## CrNaP2Se6 [#5]
r2SCAN+rVV10 results
volume: 24 Å^3/atom

## RhBi2 [C2/m]
r2SCAN+rVV10 results
volume: 25 Å^3/atom
observed: RhBi2 (P21/c): volume 24.14 Å³/atom (diffraction)

## Zr0.75Cr0.25B2 [#191], randomly mixed alloy
r²SCAN results
volume: 10 Å^3/atom

## Pt0.381Sn0.619Se2 [#164], randomly mixed alloy
r2SCAN+rVV10 results
volume: 25 Å^3/atom

## Cr2Ga0.5Ge0.5C [#194], randomly mixed alloy
r²SCAN results
volume: 12 Å^3/atom

## GaSe0.375S0.625 [P63/mmc], random alloy
r2SCAN+rVV10 results
volume: 23 Å^3/atom

## Ga0.367In0.633N [#186], randomly mixed alloy
r²SCAN results
volume: 14 Å^3/atom

## Pt0.508Ir0.492 [#225], randomly mixed alloy
r²SCAN results
volume: 15 Å^3/atom